First-principles data

MoRu2, (0001)-oriented film, approx. thickness 13 Å, Co instead of the outermost Ru by WC → work function 4.1 eV
AgIn5Te8 in P-42m, point defect As(Te) (next to 3 In), on 1 of 16 sublattice sites by DSH (remark: doubtful) → theoretical widest gap near the Fermi level 0.785 eV; vs observed: undoped AgIn5Te8 (P-42m): band gap 1.11 eV (optical)
cubic SnO2 in Pa-3, point defect Mg(Sn), on 1 of 16 sublattice sites by r2SCAN+rVV10 → net spin moment of the cell 2 μB, largest spin moment on one atom 0.218 μB
MgCd4SeTe4 in Cm, (010) facet, film thickness 6.8 Å by TM → theoretical band gap 1.8 eV
Ba3Fe2SnO9 in P4/mmm, point defect Zn(Fe), on 1 of 4 sublattice sites by HSE06 (remark: doubtful: the cell isn't fully relaxed) → density of states within about 0.4 eV of the Fermi level 0.063 states/eV per atom, spin polarisation near the Fermi level 22.24 %, net spin moment of the cell 10.01 μB, largest spin moment on one atom 3.300 μB
WReSe4, two-dimensional structure by PBEsol → density of states within about 0.4 eV of the Fermi level 0.345 states/eV per atom
Y8CTe3S3 in R-3m, point defect H(i)[0], 30 atoms per supercell, pure elements as reference by r2SCAN+SOC (remark: doubtful: it includes the strain energy of another functional's geometry) → defect formation energy -0.7 eV
FeCo3Pd2 in P-3m1, (10-10) facet, film thickness 6.8 Å by r2SCAN+rVV10 → net moment 1.6 μB/atom